Calculated properties

Task: estimate the PBEsol result for TiNbCrN3 (space group P-3m1) (P-3m1 order with 0% unlike pairs).
Answer: volume per atom 9 Å^3/atom

Q: What does PET-OMat-S (machine-learned potential) give for hexagonal tungsten trioxide (space group P6/mmm, hexagonal)?
A: The volume per atom is 16 Å^3/atom.
In the lab, WO3 (P6/mmm) shows a volume of 14.99 Å³/atom (diffraction).